Simulation summary

DFT (PBEsol) run on CuPt-ordered InP₀.₅As₀.₅ (112̄0) surface, 6.3 Å thick finished: theoretical direct band gap = 0.800 eV
HSE06@PBE run on Pb₂Bi₂Te₅ (lead bismuth telluride) (Cm), (010) facet, 12.7 Å thick finished: theoretical direct band gap = 1.428 eV
rev-vdW-DF2 run on ordered Sn₀.₅Si₀.₅O₂ (Pmn2₁) finished: theoretical direct band gap = 1.757 eV
DFT (PBEsol) run on ordered Mg₀.₅Zn₀.₅O (112̄0) surface (P3m1), 9.9 Å thick finished: theoretical direct band gap = 1.949 eV; vs measured: Mg0.5Zn0.5O (alloy, P63mc): band gap = 4.5 eV (film)
HSE06@PBE run on ZrPtSi (zirconium platinum silicide) (F4̄3m) finished: theoretical direct band gap = 2.421 eV
HSE06@PBE run on ordered InTe₀.₅Se₀.₅ (R3m), two-dimensional (2D) nanosheet, 3-layer stack finished: theoretical direct band gap = 1.046 eV
DFT (r2SCAN) run on ordered Cd₀.₅Zn₀.₅Se (112̄0) surface (P3m1), 12.4 Å thick finished: theoretical direct band gap = 1.916 eV; vs measured: bulk Cd0.5Zn0.5Se (alloy, F-43m): band gap = 2.1 eV (experimental value quoted from Adachi's 2009 compilation)
rSCAN run on ordered InAs₀.₅Sb₀.₅ (112̄0) surface (P3m1), 8.9 Å thick finished: theoretical direct band gap = 1.251 eV; vs measured: InAs0.5Sb0.5 (alloy, zinc blende, F-43m): band gap = 0.11 eV (film, 5 K, magneto-infrared transmission)
HSE06@PBE run on InAlO₃ (indium aluminum oxide) (Cc), (010) facet, 6.1 Å thick finished: theoretical direct band gap = 3.624 eV
r2SCAN+rVV10 run on ordered W₀.₂₅Mo₀.₇₅O₃ (Amm2), two-dimensional (2D) nanosheet, 2-layer stack (remark: doubtful: the gap is so narrow that the bands may be crossed or inverted) finished: theoretical direct band gap = 0.947 eV
DFT (r2SCAN) run on BP (P63/mmc), sheet, 1 layer finished: theoretical direct band gap = 1.097 eV; vs measured: BP (F-43m): smallest direct gap = 4.25 eV (film, photo- and electroreflectance)
DFT (PBE) run on KSbSe2 (P2/c) finished: theoretical direct band gap = 1.250 eV
GLLB-SC run on CaPbS₂ (calcium lead sulfide) (R3̄m) finished: theoretical direct band gap = 3.100 eV
DFT (LDA) run on BN (P-6m2), sheet, 3 layers finished: theoretical direct band gap = 4.407 eV; vs measured: BN (hexagonal (layered), P63/mmc): smallest direct gap = 6.42 eV (film, 300 K, photocurrent excitation spectroscopy)
PBE0@PBE run on CdPbO₂ (cadmium lead oxide) (P4mm), two-dimensional (2D) nanosheet, 1L finished: theoretical direct band gap = 4.736 eV
hybrid DFT (HSE06) run on InTe (indium telluride) (P6₃/mmc), two-dimensional (2D) nanosheet, 3-layer stack finished: theoretical direct band gap = 1.375 eV; vs measured: InTe (P63/mmc): band gap = 2.1 eV (film, 1 layer, scanning tunnelling spectroscopy)
HSEsol run on ordered HgS₀.₅Se₀.₅ (112̄0) surface (P3m1), 6.4 Å thick finished: theoretical direct band gap = 1.986 eV
DFT (r2SCAN) run on Al1 Cl1 O1 (Pmmn), two-dimensional (2D) nanosheet, 1L finished: theoretical direct band gap = 7.224 eV
HSE06@PBE run on Li₂HfO₃ (lithium hafnium oxide) (C2/c), (010) facet, 13.4 Å thick finished: theoretical direct band gap = 4.788 eV
PBEsol+D3 run on Bi1 Sb1 Se1 Te2 (R3m), two-dimensional (2D) nanosheet, 1L finished: theoretical direct band gap = 0.940 eV
revPBE run on Cr₂O₅ (chromium oxide) (Pmmn) (remark: doubtful) finished: theoretical direct band gap = 0.503 eV
PBE0@PBE run on ordered In₀.₅Ga₀.₅P (110) surface (Pmn2₁), 10.7 Å thick finished: theoretical direct band gap = 2.539 eV; vs measured: bulk In0.5Ga0.5P (alloy, F-43m): band gap = 1.9 eV (298 K, direct, random alloy (disordered Ga/In))
PBE0@PBE run on Zr2SSe3 (Cm), sheet, 2 layers finished: theoretical direct band gap = 2.130 eV
DFT (LDA) run on O4 Pb1 Si1 (Pmn2₁) finished: theoretical direct band gap = 0.447 eV
HSE06@PBE run on Mg₂CdZnO₄ (magnesium cadmium zinc oxide) (P3m1) finished: theoretical direct band gap = 2.356 eV
WC run on 3C-SiC (F4̄3m) finished: theoretical direct band gap = 4.483 eV; vs measured: smallest direct gap = 6.0 eV (cubic, 300 K)
r2SCAN+rVV10 run on Bi₂S₃ (bismuth sulfide) (R3̄m), two-dimensional (2D) nanosheet, 1L finished: theoretical direct band gap = 1.754 eV; vs measured: Bi2S3 (Pnma): smallest direct gap = 1.7 eV (electrodeposited film)
r2SCAN+rVV10 run on 2H-WTe2 (P63/mmc), sheet, 3 layers finished: theoretical direct band gap = 1.104 eV
HSE06@PBE run on Ga3Al2As5 (Imm2) finished: theoretical direct band gap = 1.407 eV; vs measured: Al0.40Ga0.60As (alloy, F-43m): band gap = 1.92 eV (film, 296 K, band-edge photoluminescence peak energy, composition by AES)
hybrid DFT (HSE06) run on CaH₂ (calcium hydride) (Fm3̄m), (110) facet, 22.8 Å thick finished: theoretical direct band gap = 1.291 eV
PBE+D3(BJ) run on AsPTe3 (C2/m), sheet, 1 layer finished: theoretical direct band gap = 0.809 eV
RPBE run on AgAlO2 (Pna21) finished: theoretical direct band gap = 1.139 eV